Computed values

rev-vdW-DF2 run on manganese platinum antimonide (MnPtSb) (P42/mmc, No. 131) finished: volume = 20.4 Å3/atom [lab value: MnPtSb (F-43m): volume 19.81 Å³/atom (diffraction)]
LAK run on FeSi2 (P4/mmm) finished: volume = 12.4 Å3/atom [lab value: volume 12.47 Å³/atom (diffraction)]
r2SCAN run on WNi2Al intermetallic (Fm-3m, No. 225) finished: volume = 12.6 Å3/atom
PET-OMat-S (machine-learned potential) run on IrNi5Cu2Al8 intermetallic (Cmmm, No. 65), +1.2% [100] uniaxial strain finished: volume = 12.6 Å3/atom
PBE+D3(BJ) run on MoAsI (Pnma), at 6 GPa finished: volume = 20.5 Å3/atom
MEAM (force field) run on MnCo (Pm-3m), -3% biaxial strain in the (111) plane finished: volume = 11.0 Å3/atom
rVV10 run on B2NP (P-3m1), at 1 GPa finished: volume = 10.7 Å3/atom
r2SCAN run on vanadium cobalt nickel silicide (VCoNiSi3) (R3m, No. 160), +3.6% [0001] uniaxial strain finished: volume = 13.2 Å3/atom
PBE+U run on Eu2Au6Al3 (R-3c) finished: volume = 20.9 Å3/atom
PBE+D3(BJ) run on Al3B3N4P2 (P3m1) (remark: doubtful: the cell may not be fully relaxed) finished: volume = 16.0 Å3/atom
GFN1-xTB (tight binding) run on 2H-SiC, -1.2% [1-100] uniaxial strain finished: volume = 11.2 Å3/atom [lab value: unstrained SiC (P63mc): volume 10.34 Å³/atom (diffraction)]
MACE-MPA-0 (machine-learned potential) run on holmium silver sulfide (HoAgS2) (I41/amd, No. 141) finished: volume = 22.1 Å3/atom [lab value: HoAgS2 (P21): volume 21.78 Å³/atom (diffraction)]